Task: estimate the rMS-RPBEl result for Pb3Zn2S5 [R-3m] (remark: doubtful: it includes the strain energy of another functional's geometry).
Answer: formation enthalpy -0.33 eV per atom

Q: What does PET-OMat-S (machine-learned potential) give for CGe2Sn5 [Pmm2]?
A: The formation enthalpy is 0.39 eV per atom.

Task: estimate the DFT (PBEsol) result for sodium bisulfide [I4/m] ((001) biaxial strain, ε_∥ = +2.4%, ε_⊥ = 0).
Answer: wavenumber of the lowest-lying optical phonon at the Brillouin zone centre (negative if imaginary) 33.36 1/cm, mean clamped-ion dielectric constant 3.637, n_∞ (orientational average) 1.907 and double refraction (n_e − n_o) -0.113

Q: What does DFT (PBEsol) give for barium tin oxide [C2/m] (remark: without LO-TO splitting)?
A: The highest optical phonon frequency at Γ is 668 1/cm.
As measured, BaSnO3 (cubic perovskite, Pm-3m) has a highest zone-centre phonon of 723 cm⁻¹ (single crystal, LO3 mode, flux-grown, far-IR spectroscopy).

Task: estimate the hybrid DFT (HSE06) result for LiNOTi [P-6m2].
Answer: calculated min. direct gap 1.749 eV

Task: estimate the PET-OMat-S (machine-learned potential) result for MgPtNiZn [I-4m2].
Answer: single-crystal elastic constant C44 78.70 GPa, polycrystalline Poisson's ratio ν (Hill average) 0.322, longitudinal wave velocity of the polycrystalline aggregate 4.471 km/s, isotropic aggregate V_S 2.292 km/s and Debye temperature Θ_D from the average sound velocity 316.3 K

Q: What does rMGGAC give for CrNZr2 [P-3m1]?
A: The magnetization M is 0.00 μB/atom.

Task: estimate the DFT (LDA) result for zirconium orthosilicate [I4_1/a] (with the lattice vectors of ZrGeO4).
Answer: calculated band gap E_g 3.76 eV
In experiments on unstrained ZrSiO4 (I41/amd), the band gap is 7.1 eV (estimate from synchrotron-excited luminescence spectra).

Q: What does DFT (LDA) give for AlBiS2 [P2/c]?
A: The DOS near E_F (about ±0.2 eV) is 0.117 states/eV per atom.

Task: estimate the DFT (r2SCAN) result for aluminium sulphide [Imm2].
Answer: calculated min. direct gap 2.461 eV
When Al2S3 (P61) is measured, the band gap is 4.1 eV.

Q: What does SevenNet-l3i5 (machine-learned potential) give for VW2C2 [Immm]?
A: The wavenumber of the lowest-lying optical phonon at the Brillouin zone centre (negative if imaginary) is 91.68 1/cm.

Task: estimate the PET-OMAD-S (machine-learned potential) result for BMo2P [P6_3/mmc].
Answer: wavenumber of the lowest-lying optical phonon at the Brillouin zone centre (negative if imaginary) 114.8 1/cm

Task: estimate the DFT (r2SCAN) result for AgAu2Y [P4/mmm].
Answer: DOS near E_F (about ±0.2 eV) 0.579 states/eV per atom and mean Fermi velocity ⟨v_F⟩ 6.043 10⁵ m/s

Task: estimate the DFT (r2SCAN) result for dhcp copper.
Answer: DOS near E_F (about ±0.2 eV) 0.293 states/eV per atom, Hill-averaged shear modulus G_H 54.09 GPa, E_VRH 146.0 GPa, energy relative to fcc 3.84 meV per atom, polycrystalline Poisson's ratio ν (Hill average) 0.349 and longitudinal wave velocity of the polycrystalline aggregate 5.040 km/s
Measurements on Cu (Fm-3m) find a longitudinal speed of sound of 4660 m/s (ultrasonic). Measurements on Cu (fcc, Fm-3m) find a shear modulus of 44 GPa. Measurements on Cu (phase not stated) find a Young's modulus of 117 GPa (73 K) and a Poisson's ratio of 0.35 (rolled, annealed).

Task: estimate the DFT (PBEsol) result for RhRu2 [P6_3/mmc].
Answer: room-temperature resistivity 8.1 uOhm cm

Task: estimate the rVV10 result for ordered Nb2Te0.5Se0.5 [Imma].
Answer: DOS near E_F (about ±0.4 eV) 0.646 states/eV per atom, Hill-averaged shear modulus G_H 27.08 GPa, E_VRH 71.36 GPa, highest Γ-point phonon frequency of the simulation cell 249.4 1/cm, mixing enthalpy with respect to P4/nmm Nb2Se and P4/nmm Nb2Te -2.433 meV per atom and polycrystalline Poisson's ratio ν (Hill average) 0.318

Q: What does DFT (PBEsol) give for MgO2S2Zn3 [C2]?
A: The reciprocal of the direction-averaged inverse hole effective mass is 0.514 m₀, the Hill-averaged shear modulus G_H is 33.00 GPa, the E_VRH is 89.13 GPa, the highest Γ-point phonon frequency of the simulation cell is 512.8 1/cm, the mixing enthalpy with respect to I-42d Zn2OS and I-42d Mg2OS is -2.597 meV per atom and the polycrystalline Poisson's ratio ν (Hill average) is 0.351.

Q: What does hybrid DFT (HSE06) give for As4BeCdSi2 [I-4] (-2.25% uniaxial deformation along [001], cell otherwise fixed)?
A: The wavenumber of the lowest-lying optical phonon at the Brillouin zone centre (negative if imaginary) is 77.08 1/cm.

Q: What does DFT (PBEsol) give for MnO3Sr2 [C2/m]?
A: The magnetization M is 0.53 μB/atom.

Q: What does DFT (r2SCAN) give for AuInSb [P4/nmm]?
A: The phonon-induced electrical resistivity parallel to the basal plane at 300 K is 16.78 uOhm cm, the c-axis resistivity due to electron-phonon scattering at 300 K is 20.40 uOhm cm, the e-ph coupling constant is 0.593 and the mean free path l_e of conduction electrons at 300 K is 8.177 nm.

Q: What does HSEsol+SOC give for Mg3N6TiZr2 [C2/m]?
A: The calculated band gap E_g is 1.71 eV.

Q: What does PBEsol+SOC give for Zr3FeRh2 [P4/mmm]?
A: The DOS near E_F (about ±0.2 eV) is 0.878 states/eV per atom, the largest local magnetic moment (spin contribution) is 1.011 Bohr magnetons and the magnitude of the largest atomic orbital magnetic moment is 0.027 Bohr magnetons.

Q: What does DFT (r2SCAN) give for CSi3 [Imm2] (under biaxial strain of -4.5% in the (001) plane)?
A: The cell volume per atom is 14.0 Å³/atom.

Q: What does HSE06+D3 give for titanium(II) chloride [R3m]?
A: The calculated band gap E_g is 1.32 eV.

Q: What does hybrid DFT (HSE06) give for CaMgS3Sr [C2/c]?
A: The calculated min. direct gap is 4.088 eV.

Q: What does hybrid DFT (HSE06) give for Cu2STe2 [C2/m] (under biaxial strain of -1.5% in the (001) plane)?
A: The cell volume per atom is 22.7 Å³/atom.

Task: estimate the hybrid DFT (HSE06) result for Mg2Cd5S7 [R3m].
Answer: cell volume per atom 24.7 Å³/atom

Q: What does PET-OMat-S (machine-learned potential) give for HfSiTi [P-62m]?
A: The formation enthalpy is -0.72 eV per atom.

Task: estimate the DFT (r2SCAN) result for Al4BaO9Sr2 [R-3m].
Answer: CBM effective mass 0.59 m₀

Q: What does hybrid DFT (HSE06) give for MgY3C [Pm-3m] (remark: without LO-TO splitting)?
A: The highest optical phonon frequency at Γ is 260 1/cm.

Q: What does PET-OMat-S (machine-learned potential) give for O8Sn2TiV [Immm]?
A: The cell volume per atom is 11.6 Å³/atom.

Q: What does hybrid DFT (HSE06) give for KLi2Sb [Amm2]?
A: The formation enthalpy is -0.60 eV per atom.